DFT results

Q: What does HSEsol give for CrAs2 (#12) (+1.5% uniaxial strain along [001])?
A: The volume per atom is 14.4 Å3/atom.

Q: What does DFT (r2SCAN) give for AcInS2 (#11)?
A: The volume per atom is 26.3 Å3/atom.

Q: What does MACE-MPA-0 (machine-learned potential) give for Mg5Gd (#10)?
A: The volume per atom is 24.9 Å3/atom.

Q: What does DFT (LDA) give for MgO (#36)?
A: The volume per atom is 11.4 Å3/atom.
Experiment gives MgO (Fm-3m) a volume of 9.31 Å³/atom (296 K, diffraction).

Q: What does DFT (r2SCAN) give for Ba2ZrSnO6 (#225)?
A: The volume per atom is 14.5 Å3/atom.

Q: What does hybrid DFT (HSE06) give for AgCo4Sn (#216) (remark: doubtful)?
A: The volume per atom is 14.7 Å3/atom.

Task: estimate the hybrid DFT (HSE06) result for LiScSTe (#156).
Answer: volume per atom 23.8 Å3/atom

Task: estimate the DFT (r2SCAN) result for ordered AlP0.6As0.4 (#160) (+1.2% biaxial strain in the (0001) plane).
Answer: volume per atom 21.8 Å3/atom

Q: What does hybrid DFT (HSE06) give for Rh5Mg (Cmmm)?
A: The volume per atom is 13.9 Å3/atom.

Task: estimate the DFT (r2SCAN) result for Cd5ZnS3Se3 (#146).
Answer: volume per atom 26.0 Å3/atom

Q: What does DFT (PBEsol) give for Mg2AgGaS4 (#121)?
A: The volume per atom is 21.7 Å3/atom.

Q: What does DFT (PBEsol) give for monoclinic SrAl2O4?
A: The volume per atom is 13.6 Å3/atom.
Experiment gives SrAl2O4 (P21) a volume of 13.71 Å³/atom (diffraction).

Task: estimate the PET-OMat-S+D3(BJ) (machine-learned potential) result for Te4AsP3I4 (P3m1).
Answer: volume per atom 30.0 Å3/atom

Task: estimate the SevenNet-0 (machine-learned potential) result for YNiP2 (#119).
Answer: volume per atom 16.9 Å3/atom

Q: What does DFT (PBEsol) give for RbO2Cl (#63) (-1% biaxial strain in the (001) plane)?
A: The volume per atom is 19.7 Å3/atom.

Q: What does PET-MAD-S 1.6 (machine-learned potential) give for Ta3Ir5 (#38) (at 3 GPa)?
A: The volume per atom is 15.3 Å3/atom.

Q: What does DFT (r2SCAN) give for SrSb2SnO6 (R3) (remark: doubtful)?
A: The volume per atom is 18.1 Å3/atom.

Task: estimate the hybrid DFT (HSE06) result for Au5Ag (P-62m).
Answer: volume per atom 17.6 Å3/atom

Q: What does HISS+SOC give for Ag3Ga2 (P-3m1)?
A: The volume per atom is 18.5 Å3/atom.

Task: estimate the HISS result for MgHg4S4Se (R3m) (+0.8% biaxial strain in the (0001) plane).
Answer: volume per atom 25.7 Å3/atom

Q: What does DFT (r2SCAN) give for SnGeO2 (P21)?
A: The volume per atom is 16.3 Å3/atom.

Task: estimate the DFT (r2SCAN) result for ordered Zn0.2Hg0.8Te (#160).
Answer: volume per atom 34.1 Å3/atom

Q: What does GFN1-xTB (tight binding) give for InAlPAs (#25)?
A: The volume per atom is 24.1 Å3/atom.

Task: estimate the GFN1-xTB (tight binding) result for ordered Si0.875Sn0.125 (#121).
Answer: volume per atom 22.9 Å3/atom